Computed values

SrAsH (P2<sub>1</sub>/m), -1.6% equibiaxial strain in (010); DFT-HSE06; atomic volume 21.9 Å³/atom
C<sub>5</sub>H<sub>3</sub>ClN<sub>2</sub>O<sub>2</sub> (P1), pressure: 2 GPa; DSH; calculated lowest direct bandgap 5.056 eV
Bi<sub>2</sub>Mg<sub>2</sub>Ca (P-3m1), +1.5% equibiaxial strain in (0001); DFT-HSE06; calculated energy gap 0.85 eV
Ba<sub>2</sub>SiGeO<sub>6</sub> (P2<sub>1</sub>); DFT-PBEsol; bulk modulus K 58 GPa
AlIn<sub>3</sub>P<sub>3</sub>Sb (Cm); DFT-HSE06; calculated energy gap 0.75 eV
CoPS (Pmn2<sub>1</sub>), ε_[100] = -1%, uniaxial; DFT-r2SCAN; lowest optical phonon frequency at Γ (imaginary shown as negative) 205.6 1/cm
β-Ga<sub>2</sub>Se<sub>3</sub> (Cc), +4.5% equibiaxial strain in (010), other strain components zero; DFT-r2SCAN; static dielectric constant 10.9
Ta<sub>2</sub>LuYO<sub>8</sub> (C2); SCAN (remark: doubtful: it includes the strain energy of another functional's geometry); formation enthalpy -3.58 eV per atom
Sn<sub>2</sub>S<sub>3</sub> (C2/m); rVV10; atomic volume 24.0 Å³/atom; vs experiment: Sn2S3 (Pnma): volume 23.34 Å³/atom (diffraction)
Al<sub>5</sub>N<sub>3</sub>O<sub>3</sub> (Pmm2); DFT-PBEsol; isotropic shear modulus μ (Hill approximation) 61.93 GPa; E<sub>Hill</sub> 159.4 GPa; Poisson's ratio (Voigt–Reuss–Hill average) 0.287; longitudinal wave speed c<sub>L</sub> in a polycrystal 8.323 km/s; polycrystalline shear wave velocity 4.550 km/s
Zn<sub>2</sub>MgSe<sub>3</sub> (I-4m2); DFT-PBEsol; bulk modulus K 59 GPa
ZrAgAl2 (P4/mmm); DFT-r2SCAN; phonon-limited basal-plane resistivity at room temperature 15.85 μΩ·cm; phonon-limited electrical resistivity ρ<sub>c</sub> at room temperature 10.16 μΩ·cm; electron-phonon coupling constant λ 0.247; electron mean free path at room temperature 12.62 nm
GaPt (P6<sub>3</sub>/mmc); DFT (LDA) (remark: doubtful); Fermi velocity averaged over the Fermi surface 10.40 10⁵ m/s
β-GaSe; PET-OMat-S+D3(BJ) (machine-learned potential); lowest optical phonon frequency at Γ (imaginary shown as negative) 18.52 1/cm
Cu3Ga (Pm-3m); optB88-vdW (remark: without LO-TO splitting); highest optical phonon frequency at Γ 215 1/cm
orthorhombic CaGeO<sub>3</sub> perovskite, ε_[001] = -0.5%, uniaxial; DFT-r2SCAN; largest O–ligand distance in the first coordination shell 1.899 Å; average lateral strain 0.141 %